Calculated properties

We ran DFT-LDA on Ca2Si2S3Te3 (C2/m) (on the lattice of Cd2Si2S3Te3) (remark: doubtful) and found that its density of states within about 0.2 eV of the Fermi level is 0.291 states/eV per atom.
We ran DFT (PBEsol) on YHfC4 (Pmmm) (+0.5% biaxial strain parallel to (001)) and found that its density of states within about 0.2 eV of the Fermi level is 0.207 states/eV per atom, its energy relative to the unstrained cell is 0.939 meV/atom and its mean in-plane stress, positive in tension is 3.113 GPa.
We ran DFT-LDA on TiHfS2Se2 (P2/m) (remark: doubtful) and found that its density of states within about 0.2 eV of the Fermi level is 0.177 states/eV per atom.
We ran rVV10 on Ge2InSbTe5 (P3m1) (+1.6% uniaxial strain along [1-100], other dimensions held) and found that its density of states within about 0.2 eV of the Fermi level is 0.340 states/eV per atom, its energy relative to the unstrained cell is 1.463 meV/atom and its uniaxial stress, positive in tension is 0.923 GPa.
When VReS2Te2 (P-6m2) is calculated with DFT (PBEsol), the density of states within about 0.2 eV of the Fermi level is 0.662 states/eV per atom, the spin polarisation near the Fermi level is -23.39 % and the largest spin moment on one atom is 0.950 μB.
We ran DFT (r2SCAN) on BaSn2PAs (P4mm) (at a pressure of 3 GPa) (remark: doubtful) and found that its density of states within about 0.2 eV of the Fermi level is 0.377 states/eV per atom.
We ran DFT (PBEsol) on Fe5Co3Pt2 (P4/mmm) (-1% biaxial strain parallel to (001)) and found that its density of states within about 0.2 eV of the Fermi level is 0.783 states/eV per atom, its spin polarisation near the Fermi level is -55.04 %, its largest spin moment on one atom is 2.882 μB, its energy relative to the unstrained cell is 1.250 meV/atom and its mean in-plane stress, positive in tension is -1.817 GPa.
We ran DFT (PBEsol) on RhCu2 (I4/mmm) and found that its density of states within about 0.2 eV of the Fermi level is 1.024 states/eV per atom and its mean Fermi velocity is 3.248 10⁵ m/s.
We ran AM05 on HfTaMoSi6 (P2) (+1.2% biaxial strain in the (100) plane) and found that its density of states within about 0.2 eV of the Fermi level is 0.295 states/eV per atom.
We ran DFT-LDA on zinc phosphide (Pn-3m) (at a pressure of 8 GPa) and found that its density of states within about 0.2 eV of the Fermi level is 0.132 states/eV per atom.
When AlB3P4 (Imm2) is calculated with DFT-LDA (remark: doubtful), the density of states within about 0.2 eV of the Fermi level is 0.052 states/eV per atom.
When Cr2VAs2I2 (C2/m) (+1% biaxial strain parallel to (001)) is calculated with DFT (PBEsol), the density of states within about 0.2 eV of the Fermi level is 0.391 states/eV per atom, the spin polarisation near the Fermi level is 61.24 %, the largest spin moment on one atom is 2.951 μB, the energy relative to the unstrained cell is 1.023 meV/atom and the mean in-plane stress, positive in tension is 0.708 GPa.
We ran DFT (r2SCAN) on A15-type V3Ge (in the unit cell of V3Si) and found that its density of states within about 0.2 eV of the Fermi level is 1.228 states/eV per atom, its spin polarisation near the Fermi level is -21.24 % and its largest spin moment on one atom is 0.151 μB.
We ran DFT (PBE) on GaBPSb (R3m) and found that its density of states within about 0.2 eV of the Fermi level is 0.340 states/eV per atom and its mean Fermi velocity is 9.448 10⁵ m/s.
When HfTiB2 (Pmc21) (-4.5% biaxial strain parallel to (001), zero out-of-plane strain) is calculated with DFT (PBEsol), the density of states within about 0.2 eV of the Fermi level is 0.500 states/eV per atom, the energy relative to the unstrained cell is 85.75 meV/atom and the mean in-plane stress, positive in tension is -28.93 GPa.
When SrZrGaSb (Amm2) (+2% uniaxial strain along [100], other dimensions held) is calculated with DFT (PBE), the density of states within about 0.2 eV of the Fermi level is 0.667 states/eV per atom, the mean Fermi velocity is 3.351 10⁵ m/s and the uniaxial stress, positive in tension is 1.658 GPa.
We ran r2SCAN+rVV10 on beta-thallium metal and found that its density of states within about 0.2 eV of the Fermi level is 0.455 states/eV per atom, its shear modulus (Hill average) is 7.33 GPa, its Young's modulus (Hill average) is 20.59 GPa, its elastic constant C11 is 40.74 GPa, its elastic constant C12 is 33.22 GPa and its elastic constant C44 is 11.44 GPa. When it is measured, the C11 is 43 GPa (at 523 K, by inelastic neutron scattering), the C12 is 39 GPa (at 523 K, by inelastic neutron scattering) and the C44 is 12 GPa (at 523 K, by inelastic neutron scattering). When Tl (hcp, P63/mmc) is measured, the Young's modulus is 7.85 GPa. When Tl (hexagonal, P63/mmc) is measured, the shear modulus is 2.8 GPa.
When tungsten mononitride (P63/mmc) (-4.5% biaxial strain parallel to (0001)) is calculated with DFT (PBE), the density of states within about 0.2 eV of the Fermi level is 0.385 states/eV per atom, the energy relative to the unstrained cell is 114.8 meV/atom and the mean in-plane stress, positive in tension is -42.70 GPa.
When bcc iron (Im-3m) is calculated with DFT (PBEsol), the density of states within about 0.2 eV of the Fermi level is 0.968 states/eV per atom, the mean Fermi velocity is 3.982 10⁵ m/s, the spin polarisation near the Fermi level is 47.16 % and the largest spin moment on one atom is 2.206 μB. Measurements on it find an ordered moment of 2.175 μB (α, for Fe, 300 K, spin moment).
We ran DFT (PBEsol) on MnNi (R-3m) (remark: not the ground state; doubtful) and found that its density of states within about 0.2 eV of the Fermi level is 1.639 states/eV per atom and its mean Fermi velocity is 2.799 10⁵ m/s.
We ran DFT (PBE) on TiTa2W3 (P2/m) (+1.2% biaxial strain parallel to (100)) and found that its density of states within about 0.2 eV of the Fermi level is 1.026 states/eV per atom, its energy relative to the unstrained cell is 5.170 meV/atom and its mean in-plane stress, positive in tension is 4.098 GPa.
We ran DFT (PBEsol) on Hf2ZrTiN4 (P2/m) and found that its density of states within about 0.2 eV of the Fermi level is 0.364 states/eV per atom.
When AgBi2 (I4/mmm) (in the unit cell of AgIn2) is calculated with DFT (PBEsol), the density of states within about 0.2 eV of the Fermi level is 0.445 states/eV per atom and the mean Fermi velocity is 10.85 10⁵ m/s.
When In4PBi3 (Amm2) (ε = +1% along [010], all other strain components zero) is calculated with DFT-LDA, the density of states within about 0.2 eV of the Fermi level is 0.451 states/eV per atom, the energy relative to the unstrained cell is 0.334 meV/atom and the uniaxial stress, positive in tension is 0.663 GPa.
When PtPdGe2 (Pmn21) (at 2.5 GPa) is calculated with DFT (PBE), the density of states within about 0.2 eV of the Fermi level is 0.266 states/eV per atom.
When Co6RuPtC2 (P4/mmm) is calculated with DFT (PBEsol), the density of states within about 0.2 eV of the Fermi level is 1.357 states/eV per atom and the spin polarisation near the Fermi level is -18.64 %.
When rock salt lutetium monosulfide (Fm-3m) is calculated with DFT (PBEsol), the density of states within about 0.2 eV of the Fermi level is 0.404 states/eV per atom, the mean Fermi velocity is 9.552 10⁵ m/s, the shear modulus (Hill average) is 51.23 GPa, the Young's modulus (Hill average) is 134.2 GPa, the elastic constant C11 is 300.7 GPa and the elastic constant C12 is 25.95 GPa.
We ran revTPSS on Mg2Sn (P63/mmc) (on the lattice of Ti2Sn) (remark: doubtful) and found that its density of states within about 0.2 eV of the Fermi level is 0.236 states/eV per atom.
When SnSSe (P-6m2) (in the unit cell of MoSSe) is calculated with DFT (PBE), the density of states within about 0.2 eV of the Fermi level is 0.447 states/eV per atom.
We ran DFT (PBEsol) on Hf3TiN4 (Pm-3m) (uniaxially strained by +1.2% along [111]) and found that its density of states within about 0.2 eV of the Fermi level is 0.364 states/eV per atom, its energy relative to the unstrained cell is 1.570 meV/atom and its uniaxial stress, positive in tension is 4.056 GPa.
When Li4Na2HgPb (P4/mmm) (+1.6% biaxial strain parallel to (001), zero out-of-plane strain) is calculated with BLYP, the density of states within about 0.2 eV of the Fermi level is 0.441 states/eV per atom, the energy relative to the unstrained cell is 1.942 meV/atom and the mean in-plane stress, positive in tension is 0.850 GPa.
When B2 RuZr is calculated with rev-vdW-DF2, the density of states within about 0.2 eV of the Fermi level is 0.321 states/eV per atom and the mean Fermi velocity is 6.805 10⁵ m/s.